First-principles data

WCrO6 [Cmmm]; r2SCAN; density 4.961 g/cm³; mean distance to the nearest neighbour 1.816 Å; lattice constant a 7.201 Å; lattice constant b 12.43 Å; lattice constant c 7.446 Å; mean distance from the Cr site to its 6 nearest neighbours 1.815 Å
MnFePt3Ni3 [P-4m2]; MACE-MPA-0 (machine-learned potential); volume 13.3 Å³/atom
ordered MnNi2In0.5Ga0.5 [R-3m], [1-100] axis strained uniaxially by -3.6%; PBEsol; net magnetic moment 1.02 μB/atom; vs observed: unstrained MnNi2In0.5Ga0.5 (alloy, Fm-3m): saturation moment per atom 1.034 μB (6 K, SQUID magnetometry)
Na2I3 [R-3c], at 8 GPa; PBE; density of states within about 0.2 eV of the Fermi level 0.626 states/eV per atom